Lattice constant a: calculated and measured

### NaMoF6 (Fm-3m)
| source | value | notes |
|---|---|---|
| DFT (r2SCAN) | 8.272 Å | calculated |
| lab | 8.194 Å | powder X-ray diffraction |

### cubic Laves phase TmAl2
| source | value | notes |
|---|---|---|
| DFT (PBEsol) | 7.782 Å | calculated |
| lab | 7.776 Å | - |
| lab | 7.77 Å | Cu2Mg type |
| lab | 7.774 Å | powder XRD |

### In6Ga2PtO8 (Fm-3m)
| source | value | notes |
|---|---|---|
| hybrid DFT (HSE06) | 10.02 Å | calculated |
| DFT (r2SCAN) | 10.03 Å | calculated |
| lab | 10.013 Å | powder, diffraction |

### cubic Laves phase LuAl2 (Fd-3m)
| source | value | notes |
|---|---|---|
| hybrid DFT (HSE06) | 7.748 Å | calculated |
| DFT (PBEsol) | 7.673 Å | calculated |
| DFT (PBE) | 7.751 Å | calculated |
| DFT (LDA) | 7.59 Å | calculated |
| SCAN | 7.683 Å | calculated |
| r2SCAN0 | 7.718 Å | calculated |
| PBE0 | 7.739 Å | calculated |
| revPBE+D3 | 7.618 Å | calculated |
| lab | 7.742 Å | powder XRD |
| lab | 7.743 Å | X-ray diffraction |
| lab | 7.744 Å | powder XRD |

### Rb2NaCrCl6 (Fm-3m)
| source | value | notes |
|---|---|---|
| DFT (PBEsol) | 10.05 Å | calculated |
| lab | 10.1 Å | cubic |

### NH6AsO4 (I-42d)
| source | value | notes |
|---|---|---|
| LAK | 7.623 Å | calculated |
| DFT (PBE) | 7.555 Å | calculated |
| r2SCAN+D4 | 7.571 Å | calculated |
| hybrid DFT (HSE06) | 7.496 Å | calculated |
| optB86b-vdW | 7.617 Å | calculated |
| DFT (r2SCAN) | 7.583 Å | calculated |
| DFT (LDA) | 7.453 Å | calculated |
| DFT (PBEsol) | 7.488 Å | calculated |
| lab | 7.694 Å | tetragonal, paraelectric |
| lab | 7.679 Å | tetragonal, paraelectric, 216 K |
| lab | 7.702 Å | diffraction |
| lab | 7.698 Å | - |

### antiperovskite La3InN (Pm-3m)
| source | value | notes |
|---|---|---|
| DFT (r2SCAN) | 5.138 Å | calculated |
| DFT (PBE) | 5.138 Å | calculated |
| DFT (PBEsol) | 5.064 Å | calculated |
| lab | 5.102 Å | single crystal, single-crystal diffraction |
| lab | 5.128 Å | - |

### Mn5Si3 (P63/mcm)
| source | value | notes |
|---|---|---|
| DFT (PBEsol) | 6.662 Å | calculated |
| DFT (r2SCAN) | 6.676 Å | calculated |
| lab | 6.91 Å | hexagonal D8_8, 300 K |
| lab | 6.912 Å | - |
| lab | 6.898 Å | hexagonal D8_8 |
| lab | 6.9 Å | D8_8 |

### spinel Yb2FeS4
| source | value | notes |
|---|---|---|
| DFT (PBEsol) | 10.67 Å | calculated |
| lab | 10.84 Å | spinel |
| lab | 10.838 Å | diffraction |

### CaC4O4 (I41/amd)
| source | value | notes |
|---|---|---|
| DFT (r2SCAN) | 6.899 Å | calculated |
| hybrid DFT (HSE06) | 6.936 Å | calculated |
| lab | 6.878 Å | SrADC type, tetragonal, 300 K, X-ray diffraction |

### Sn2Ta2O7 (Fd-3m)
| source | value | notes |
|---|---|---|
| DFT (PBEsol) | 10.6 Å | calculated |
| DFT (LDA) | 10.51 Å | calculated |
| vdW-DF2 | 10.89 Å | calculated |
| hybrid DFT (HSE06) | 10.62 Å | calculated |
| MS2 | 10.63 Å | calculated |
| HSE06+D3 | 10.55 Å | calculated |
| DFT (PBE) | 10.72 Å | calculated |
| DFT (r2SCAN) | 10.63 Å | calculated |
| lab | 10.57 Å | sukulaite |
| lab | 10.47 Å | diffraction |
| lab | 10.48 Å | diffraction |

### NbP2O7 (Pa-3)
| source | value | notes |
|---|---|---|
| DFT (PBEsol) | 8.354 Å | calculated |
| lab | 8.083 Å | diffraction |